Calculated properties

orthorhombic MnSr2As2 (Cmc21) by r2SCAN with spin–orbit coupling => orbital moments (spins along c, Mn) 0.016 μB, orbital moments (spins along [−0.05 1 0], Mn) 0.015 μB
rhombohedral Au2Ni7La3 (R-3m) by r2SCAN meta-GGA => field gradient Vzz (Au) -29.2 ×10²¹ V/m², field gradient's asymmetry (Au) 0.00, quadrupole coupling size (Au) 387 MHz, highest NQR line (Au) 193 MHz
Ir3Ge7-type Mo3Sb7 by vdW-DF3-opt2 => energy of formation 0.01 eV per atom
orthorhombic PtNb6Ta (Amm2) by r2SCAN meta-GGA => field gradient's asymmetry (Ta) 0.40, field gradient Vzz (Pt) -5.13 ×10²¹ V/m², field gradient's asymmetry (Pt) 0.62
cubic BaF (I-43m) by r2SCAN meta-GGA => energy of formation -3.09 eV per atom
tetragonal Ru4CrTi3 (P4/mmm) by r2SCAN with spin–orbit coupling => orbital moments (spins along c, Cr) -0.013 μB, orbital moments (spins along b, Cr) -0.007 μB
orthorhombic LaInO3 (Pnma), Co on In's site, in the growth that favours it most by r2SCAN with HSE06 band edges => formation energy with Fermi level at valence band top (charge +2) -1.60 eV
RuBrCl2 (Ama2) by r2SCAN meta-GGA => Curie Weiss temperature 26 K
tetragonal Al4AuBa2Si3 (P-4m2), 197Au Mössbauer parameters by r2SCAN meta-GGA => quadrupole splitting (Au) -2.63 mm/s, field gradient Vzz (Au) -24.8 ×10²¹ V/m², field gradient's asymmetry (Au) 0.00
triclinic Ga2BaGeS6 (P1) by r2SCAN meta-GGA => rms displacement at 298 K (Ba, a) 0.151 Å, rms displacement at 298 K (Ba, b) 0.155 Å, rms displacement at 298 K (Ba, c) 0.149 Å, rms displacement at 298 K (Ga, a) 0.107 Å, rms displacement at 298 K (Ga, b) 0.102 Å, rms displacement at 298 K (Ga, c) 0.099 Å
orthorhombic In4IrBa (Pmma), 193Ir Mössbauer parameters by r2SCAN meta-GGA => quadrupole splitting (Ir) -0.35 mm/s, field gradient Vzz (Ir) -2.03 ×10²¹ V/m², field gradient's asymmetry (Ir) 0.86
orthorhombic La3SbS6 (Cmc21) by HSE06 with spin–orbit coupling => undoped conductivity over relaxation time (c, 900 K) 5.1e-05 ×10¹⁸ per Ω m s
tetragonal TiOF2 (P4/mmm) by r2SCAN shifted to the HSE06 gap => Abbe number 16
monoclinic Hg2AgTlCl6 (C2/c) by r2SCAN+rVV10 => quadrupole coupling size (Hg) 420 MHz, highest NQR line (Hg) 211 MHz
trigonal Ga3Sr3SbSi2O14 (P321), missing gallium atom by HSE06 hybrid DFT => transition level above valence band (+2/+1) 1.27 eV, transition level above valence band (+1/-3) 2.43 eV, transition level below conduction band (+1/-3) 3.08 eV
orthorhombic Ag2GeS3 (Cmc21), with r2SCAN cell and atomic positions by G₀W₀@HSE06 => calculated band gap 2.17 eV [experiment: band gap = 1.98 eV (optical absorption edge)]
orthorhombic SnSrS3 (Pnma), manganese atom occupying a tin lattice site, growth conditions most conducive to defect formation by r2SCAN with HSE06 band edges (remark: further charges may be stable) => formation energy with Fermi level at valence band top (charge 0) 0.62 eV
hexagonal MoW7Se16 (P-6m2) by HSE06 with spin–orbit coupling => undoped conductivity over relaxation time (a, 600 K) 1.3e-05 ×10¹⁸ per Ω m s, undoped conductivity over relaxation time (c, 600 K) 9.4e-06 ×10¹⁸ per Ω m s
tetragonal Li2CN2 (I4/mmm), vanadium atom occupying a lithium lattice site, growth conditions most conducive to defect formation by r2SCAN with HSE06 band edges => formation energy with Fermi level at valence band top (charge +3) 0.34 eV, formation energy with Fermi level at valence band top (charge +2) -0.31 eV
monoclinic Nb2Sc5C5 (C2/m) by r2SCAN meta-GGA => plasma frequency 2.49 eV, rms Fermi velocity 2.89 ×10⁵ m/s, resistivity times mean free path 23.5 ×10⁻¹⁶ Ω m², lowest plasma frequency 1.88 eV, highest plasma frequency 3.17 eV, resistivity times mean free path along best axis 15.0 ×10⁻¹⁶ Ω m²
tetragonal Ga2InY5 (I4/mcm) by r2SCAN meta-GGA => electrons outside the atoms per formula unit 0.05
CsEuMnO3 (Cmcm) by r2SCAN+U shifted to the HSE06 gap => direct absorption at 589 nm 12 per μm
C49 ZrSi2 (010)/cubic NaCl (100) by r2SCAN+rVV10 (remark: this method failed a lab check: work of separation) => work of separation 0.41 J/m²
tetragonal Pb2ZrTiO6 (100) [perovskite (110)]/cubic CdTe (110) by r2SCAN+rVV10 => work of separation 0.37 J/m²
triclinic C36H30N4 (P-1) by r2SCAN+rVV10 shifted to the HSE06 gap => direct absorption at 589 nm 29 per μm
monoclinic BiVO8Se2 (P21/c), with r2SCAN cell and atomic positions by G₀W₀@HSE06 => calculated least direct gap 4.38 eV
MnFeSi (Pnma) by r2SCAN with spin–orbit coupling => orbital moments (spins along b, Mn) 0.025 μB, orbital moments (spins along b, Fe) 0.053 μB, orbital moments (spins along c, Mn) 0.021 μB, orbital moments (spins along c, Fe) 0.048 μB
AgCuBr6 (P-1) by r2SCAN+rVV10 shifted to the HSE06 gap => direct absorption at 589 nm 12 per μm
triclinic TiCrO3 (P1) by r2SCAN+U => rms displacement at 298 K (O, a) 0.067 Å, rms displacement at 298 K (O, b) 0.066 Å, rms displacement at 298 K (O, c) 0.068 Å
tetragonal Ga2MnSrGe (P4/mmm) by r2SCAN meta-GGA => Neel temperature 624 K, mean field temperature 1000 K
Ga on 3C-SiC (110) by r2SCAN meta-GGA => interface energy 1.91 J/m²
CNAS (NbAl3Ca3Si2O14), missing niobium atom, growth conditions most conducive to defect formation by r2SCAN with HSE06 band edges => formation energy with Fermi level at valence band top (charge -3) 14.65 eV, formation energy with Fermi level at valence band top (charge -4) 16.82 eV, formation energy with Fermi level at valence band top (charge -5) 20.62 eV